According to rigid-ion Morse (force field), zinc aluminate spinel ((001) in-plane biaxial strain of -1%) has a volume of 9.3 Å³/atom. In experiments on unstrained ZnAl2O4 (Fd-3m), the volume is 9.46 Å³/atom (diffraction).